Calculated properties

According to DFT (LDA), niobium disilicide (P6/mmm) has a cell volume per atom of 14 Å^3/atom. As measured, NbSi2 (P6222) has a volume of 14.60 Å³/atom (diffraction).
According to DFT-PBEsol, La1 O8 Ru1 Sr3 Zn1 (Amm2) (+1.6% isotropic strain within the (100) plane) has a cell volume per atom of 14 Å^3/atom.
At the DFT-PBEsol level, thallium iron selenide (TlFeSe2) (C2/m) ([010] axis strained uniaxially by -2%) (remark: not the ground state; doubtful) shows a cell volume per atom of 23 Å^3/atom. Experimentally, unstrained TlFeSe2 (C2/m) has a volume of 25.75 Å³/atom (diffraction).
According to DFT-r2SCAN, TiVMo2O6 (R3) (remark: doubtful) has a net spin moment of 0.3 Bohr magnetons per atom.
At the DFT-PBEsol level, Pt4Co4Al (I4/mmm) shows a GH of 101.9 GPa, a polycrystalline Young's modulus (Hill) of 265.4 GPa, a C11 of 340.6 GPa, a C12 of 122.3 GPa, a C13 of 190.4 GPa and a C33 of 326.2 GPa.
According to rVV10, barium bismuth sulfide (Ba4Bi2S) (I4/mmm) has a theoretical min. direct gap of 0.436 eV.
At the HSE06+D3 level, Br1 C1 N1 (Pmmn) (+1.6% isotropic strain within the (010) plane) shows a lattice constant a of 4.209 Å, a cell parameter along the b axis of 5.945 Å, a c of 5.832 Å, a volumetric mass density of 2.411 g/cm^3, a nearest-neighbor distance averaged over all atoms of 1.364 Å and a minimum first-shell coordination distance d_min of N of 1.157 Å. In the lab, unstrained Br1 C1 N1 (Pmmn) shows a density of 2.015 g/cm³ (293 K).
At the DFT-HSE06 level, SrTeWO6 (P3) (on the lattice of BaTeWO6) shows a theoretical min. direct gap of 4.299 eV.
At the mBEEF level, tI16-B2CO shows a heat of formation of -1.0 eV/atom.
At the DFT (LDA) level, As3 Ga8 P4 Sb1 (P3m1) (remark: doubtful: it includes the strain energy of another functional's geometry) shows a heat of formation of -0.3 eV/atom.
At the PET-MAD-S 1.6 (machine-learned potential) level, Ag1 Al3 Cu1 Y3 Zn1 (P-6) shows a cell volume per atom of 20 Å^3/atom.
According to r2SCAN+rVV10, intermetallic Y2Cu2In (P4/mbm) ([110] axis strained uniaxially by +2.4%) has a theoretical band gap of 0.0 eV.
At the GAM level, TiV3C3 (R3m) (-3% biaxial strain in the (0001) plane) shows a cell volume per atom of 10 Å^3/atom.
According to TM, tantalum vanadium tin selenide (Ta2VSnSe8) (P3m1) has a mean density of states in a window of roughly ±0.4 eV centred on EF of 0.475 states/eV per atom, a spin polarization near the Fermi level of 33.66 % and a maximum local spin moment of 1.307 Bohr magnetons.
According to DFT-HSE06, S1 Se3 Sr6 Te2 (C2/m) (in the unit cell of Ba6SSe3Te2) has a theoretical band gap of 2.9 eV.
According to DFT-r2SCAN, cadmium beryllium selenide (Cd2Be3Se5) (I-4m2) has a heat of formation of -0.8 eV/atom.
According to DFT-PBEsol, magnesium zinc carbide (MgZnC) (F-43m) has an energy at which optical absorption first reaches 10 per micrometre of 2.202 eV, a reflectance R at λ = 589 nm of 32.40 %, an index of refraction at 589 nm of 3.594, an optical extinction coefficient at a wavelength of 589 nm of 0.403, an index of refraction at 193 nm of 2.079 and an optical extinction coefficient at a wavelength of 193 nm of 2.801.
According to rev-vdW-DF2, Ge4 Se3 Te1 (Pm) has a lattice constant a of 4.453 Å, a cell parameter along the b axis of 3.971 Å, a c of 11.18 Å, a volumetric mass density of 5.504 g/cm^3, a nearest-neighbor distance averaged over all atoms of 2.606 Å and a conventional unit-cell parameter β of 90.29 deg.
At the DFT-PBEsol level, cerium cobalt antimonide (CeCoSb2) (P4/nmm) ((110) in-plane biaxial strain of +1.6%, no out-of-plane cell relaxation) shows a theoretical band gap of 0.0 eV.
At the PET-OMat-S (machine-learned potential) level, intermetallic HfMnRhRu (P-42m) (remark: without LO-TO splitting) shows a highest optical phonon frequency at Γ of 231 cm⁻¹.
At the DFT-r2SCAN level, barium zirconium oxide (Pm-3m) (in the unit cell of BaNpO3) shows a compression modulus of 85 GPa.
At the DFT-HSE06 level, HfWV2C4 (C2/m) shows a mean density of states in a window of roughly ±0.2 eV centred on EF of 0.318 states/eV per atom.
At the DFT-PBEsol level, intermetallic TiMnFe4 (F-43m) shows a heat of formation of -0.1 eV/atom.
At the DFT (LDA) level, AlB2-type chromium diboride ([0001] axis strained uniaxially by +1%) shows a mean density of states in a window of roughly ±0.4 eV centred on EF of 0.673 states/eV per atom and a maximum local spin moment of 1.425 Bohr magnetons. As measured, unstrained CrB2 (hexagonal C32 (AlB2-type), P6/mmm) has an ordered moment of 0.5 μB (single crystal, for Cr, neutron scattering).
According to DFT-PBEsol, barium copper hydride (Ba2CuH6) (I4/mmm) has a mean density of states in a window of roughly ±0.2 eV centred on EF of 0.154 states/eV per atom.
According to DFT-PBEsol, titanium cadmium chloride (Ti2CdCl4) (C2/m) has a mean distance between the chlorine site and the 3 closest atoms of 2.465 Å.
According to DFT-HSE06, magnesium cobalt aluminum oxide (MgCoAl4O8) (F-43m) has a lowest zone-center optical phonon frequency (negative if imaginary) of 223.0 cm⁻¹.
At the DFT (LDA) level, Fe2Ir3 (C2/m) (spins parallel) shows a cell volume per atom of 13 Å^3/atom.
According to PET-OMat-S (machine-learned potential), intermetallic RhCo6Pt (P-6m2) has a C44 of 80.68 GPa, a Voigt-Reuss-Hill Poisson ratio ν_VRH of 0.198, a polycrystalline longitudinal elastic wave velocity vl of 4.477 km s⁻¹, a transverse sound velocity vt of the polycrystalline aggregate of 2.748 km s⁻¹ and a ΘD (elastic) of 395.1 K.
According to DFT-PBEsol, C1 Ge3 Si2 (P3m1) (+4.5% shear, axes [11-20] and [0001]) has a theoretical band gap of 0.0 eV.
At the DFT-PBEsol level, intermetallic Hf4MnCu (P4/mmm) shows a cell volume per atom of 18 Å^3/atom.
At the DFT-r2SCAN level, cupric molybdate (C2/c) shows a mean distance between the copper site and the 2 closest atoms of 1.920 Å.